DFT results

Within PBE+D3(BJ), InS (C2/m) is found to have a calculated minimum direct band gap of 1.434 eV. Experiment gives InS (β, orthorhombic) a smallest direct gap of 2.58 eV. Within PBEsol, Na6NP (P-6m2) (remark: without LO-TO splitting) is found to have a highest phonon wavenumber at q = 0 (without LO–TO splitting) of 279 1/cm. Within PBE, tetragonal CsPb2Cl5 (3 GPa) is found to have a volume of 27 A^3/atom. When CsPb2Cl5 (I4/mcm) at ambient pressure is measured, the volume is 30.19 Å³/atom (223 K, diffraction). MgZnO2 (#160) (+2.4% [11-20] uniaxial strain) was studied in PBE, where its a-axis lattice constant equals 3.259 Å, its c lattice constant equals 15.84 Å, its D_calc equals 4.087 g/cm3, its mean NN distance equals 1.993 Å, its shortest Zn nearest-neighbour distance equals 2.003 Å and its largest Zn–ligand distance in the first coordination shell equals 2.020 Å. Ta4Ge3C (P-43m) was studied in LDA (remark: without LO-TO splitting), where its highest phonon wavenumber at q = 0 (without LO–TO splitting) equals 600 1/cm. Within LDA, cesium silver antimony chloride double perovskite (#225) (ε_biax = -1% in the (110) plane) is found to have a hole eff. mass (directional harmonic avg.) of 0.322 m_0. HfVCSi (#160) was studied in LAK, where its magnetic moment per atom equals 0.2 μ_B/atom. 3C-silicon carbide (#216) (ε_biax = +1% in the (111) plane) was studied in PBE, where its calculated Eg equals 1.3 eV. Measurements on unstrained SiC (3C, F-43m) find a band gap of 2.3 eV (indirect). WNi (#123) (ε_biax = +1.6% in the (001) plane) was studied in PBEsol (remark: doubtful), where its E_strain equals 8.184 meV/atom. Within PBE0@PBE, InGa2Al3N6 (#156) is found to have a calculated Eg of 3.0 eV. Within r2SCAN, TaWSe3Te (#156) is found to have a mean density of states in a window of roughly ±0.2 eV centred on EF of 0.518 states/eV per atom. TaW3S7Se (P3m1) was studied in LDA (remark: doubtful: it includes the strain energy of another functional's geometry), where its ΔHf equals -1.0 eV/atom. TaB2 (P63/mmc) was studied in SevenNet-0 (machine-learned potential), where its ΔHf equals -0.7 eV/atom. As measured, TaB2 (P6/mmm) has a formation enthalpy of -209.3 kJ/mol (298 K). rocksalt zinc(II) oxide (#225) (ε_biax = -2% in the (110) plane) was studied in PBEsol, where its volume equals 10 A^3/atom. Experimentally, unstrained ZnO (P63mc) has a volume of 11.90 Å³/atom (293 K, diffraction). indium germanate (In2Ge2O7) (#227) (ε_biax = -1% in the (001) plane) was studied in r2SCAN, where its effective mass of electrons equals 0.23 m_0. TaW2CN2 (#187) was studied in PET-OMAD-S (machine-learned potential), where its ΔHf equals -0.7 eV/atom. Within SevenNet-0 (machine-learned potential), high quartz (silicon dioxide) (ε_biax = -1.2% in the (10-10) plane) is found to have a volume of 14 A^3/atom. Experiment gives unstrained SiO2 (P6222) a volume of 13.23 Å³/atom (diffraction). Within PBE, Pt4PbBi2Sb (#25) (ε_biax = +1.5% in the (001) plane) is found to have a largest Pb–ligand distance in the first coordination shell of 2.927 Å and a (001) out-of-plane strain of -1.782 %. InAlO3 (#12) was studied in HSE06@PBE, where its calculated minimum direct band gap equals 3.565 eV. Within PBE, PtCu5 (#10) is found to have a volume of 13 A^3/atom. Within PBE, ErFe2RhGe2 (#65) is found to have an a-axis lattice constant of 5.142 Å, a length of lattice vector b of 9.557 Å and a c lattice constant of 3.802 Å. In4Ga4SSe7 (#156) ((0001) biaxial strain, ε∥ = +1.5%, ε⊥ = 0) was studied in PBEsol+D3 (remark: doubtful: the gap is so narrow that the bands may be inverted), where its hole eff. mass (directional harmonic avg.) equals 0.386 m_0. Within PBE, rock-salt YTe (Fm-3m) is found to have a D_calc of 6.127 g/cm3, a mean NN distance of 3.084 Å, an a-axis lattice constant of 6.168 Å and a mean distance d_avg of the 6 nearest atoms from the Y site of 3.084 Å. In experiments on it, a = 6.095 Å (NaCl type). PdNiAs (#189) (+3.6% [11-20] uniaxial strain) was studied in optB88-vdW, where its mean density of states in a window of roughly ±0.2 eV centred on EF equals 0.677 states/eV per atom, its E_strain equals 4.394 meV/atom and its σ (uniaxial, tension positive) equals 2.691 GPa. Ti2TaW3 (#156) ((0001) biaxial strain, ε∥ = +1.6%, ε⊥ = 0) was studied in r2SCAN, where its mean NN distance equals 2.766 Å, its shortest Ta nearest-neighbour distance equals 2.768 Å and its largest Ta–ligand distance in the first coordination shell equals 3.310 Å. NbW (#67) was studied in PBE, where its ΔHf equals 0.0 eV/atom. MoSiC2 (#156) was studied in r2SCAN, where its ΔHf equals 0.2 eV/atom. In2Ga3AlP6 (#156) was studied in SevenNet-0+D3(BJ) (machine-learned potential), where its C44 equals 22.68 GPa, its Poisson's ratio from the Hill-averaged bulk and shear moduli equals 0.342, its Vickers hardness (empirical model) equals 4.004 GPa, its polycrystalline longitudinal sound velocity equals 5.168 km/s, its transverse elastic wave velocity in the polycrystal equals 2.535 km/s and its Debye temperature (elastic) equals 303.2 K. An atomically thin sheet of WReSe4 (biaxially strained in plane by +3.6%) was studied in r2SCAN, where its E_vac − EF equals 5.0 eV. Mn2BiP2 (#194) was studied in rev-vdW-DF2, where its D_calc equals 7.470 g/cm3, its mean NN distance equals 2.403 Å, its a-axis lattice constant equals 3.259 Å, its c lattice constant equals 18.41 Å and its mean distance d_avg of the 6 nearest atoms from the Bi site equals 2.896 Å. Within PBE+D3(BJ), Br2Cl3F3 (#8) (-2.4% [010] uniaxial strain) (remark: doubtful) is found to have an effective mass of electrons of 1.00 m_0. Heusler LiAg2In (Fm-3m) was studied in PBE+D3(BJ), where its volume equals 17 A^3/atom. When LiAg2In (Fm-3m) is measured, the volume is 17.72 Å³/atom (diffraction).